nickel orthoborate kotoite was studied in a test of r²SCAN's magnetic order (no splitting calculated), where its average altermagnetic spin splitting (HSE06) equals 0.000 eV. Cs2KAgF6 (space group Fm-3m) was studied in r²SCAN+rVV10, where its volume equals 19.0 Å3/atom. When Cs2KAgF6 (Fm-3m) is measured, the volume is 19.31 Å³/atom (diffraction). Within r²SCAN+rVV10, Tl5AuI4 (thallium gold iodide) (space group P4/m) is found to have a volume of 34.0 Å3/atom. Within r²SCAN+rVV10, Li2CaI4 (lithium calcium iodide) (space group I-4) is found to have a density of 3.44 g/cm^3, an energy relative to the most stable decomposition products of 104 meV/atom and a cohesive energy E_c of 3.08 eV per atom. Within r²SCAN+rVV10, KCrTe2 (potassium chromium telluride) (space group R-3m) is found to have a theoretical energy gap of 0.51 eV. Within r2SCAN meta-GGA, intermetallic Ti2ReNi (space group Fm-3m) is found to have a formation enthalpy of -0.45 eV per atom. Ta2Se (space group P4/nmm) was studied in optB86b-vdW, where its density equals 12.91 g/cm^3, its energy relative to the most stable decomposition products equals -21 meV/atom and its DOS at the Fermi level equals 0.69 per eV per atom. Cs2Zn3TeS3 (space group C2/m) was studied in r²SCAN+rVV10, where its magnetic moment equals 0.00 μ_B/atom. Within r²SCAN+U, FeVO2(OH)2 (space group Fdd2) is found to have a density of 4.35 g/cm^3. Within r2SCAN meta-GGA, Mn4B3C (space group Pm) is found to have a formation enthalpy of -0.24 eV per atom. Within r2SCAN meta-GGA, LiTaO2 (lithium tantalum oxide) (space group P6_3/mmc) (remark: without LO-TO splitting) is found to have a maximum zone-center phonon frequency (no LO-TO splitting) of 694 cm⁻¹. Within r²SCAN+rVV10, Ba3Ge4Se (space group P-43m) is found to have a volume of 33.5 Å3/atom. Ti2FeRh5B2 (space group P4/mbm) was studied in r2SCAN meta-GGA, where its magnetic moment equals 0.37 μ_B/atom. In the lab, it shows a saturation moment per atom of 0.23 μB (5 K, at 7 T). double perovskite Gd2NiMnO6 was studied in DFT (PBE), where its theoretical energy gap equals 0.76 eV. Within DFT (PBE), Ti3Pt3ZnSb2 (titanium platinum zinc antimonide) (space group P3m1) (compare: mixture) is found to have an equilibrium volume V_0 (GGA-PBE) of 19.59 Å3/atom and a formation energy ΔE_f at the Perdew–Burke–Ernzerhof level of -0.697 eV per atom. Hg3Te2Se (space group P3_1) was studied in G0W0 with spin-orbit coupling, where its theoretical energy gap equals 1.18 eV. Within r2SCAN meta-GGA, Cs2As4O7 (space group C2) is found to have a density of 4.06 g/cm^3 and an energy relative to the most stable decomposition products of 41 meV/atom. KAg2As (space group I41/amd) was studied in HSEsol, where its theoretical smallest direct gap equals 0.85 eV, its density equals 4.32 g/cm^3 and its energy relative to the most stable decomposition products equals 151 meV/atom. Within DFT (PBE), CrRhO3 (space group R3c) is found to have a theoretical smallest direct gap of 0.87 eV. Within r²SCAN+U, Rb2LiFeF6 (rubidium lithium iron fluoride) (space group Fm-3m) is found to have a formation enthalpy of -2.98 eV per atom. Within r²SCAN+U, RbCr2OF5 (space group I4_1md) is found to have a density of 3.82 g/cm^3 and an energy relative to the most stable decomposition products of 43 meV/atom. Within r2SCAN meta-GGA, KBaVO4 (space group P-3m1) is found to have a magnetic moment of 0.00 μ_B/atom. Within r²SCAN+rVV10, intermetallic ZrVCrGa (space group F-43m) is found to have a density of 6.76 g/cm^3, an energy relative to the most stable decomposition products of 59 meV/atom and a cohesive energy E_c of 4.73 eV per atom. URu3Si2 (space group P6/mmm) was studied in DFT (PBE), where its formation enthalpy equals -0.49 eV per atom.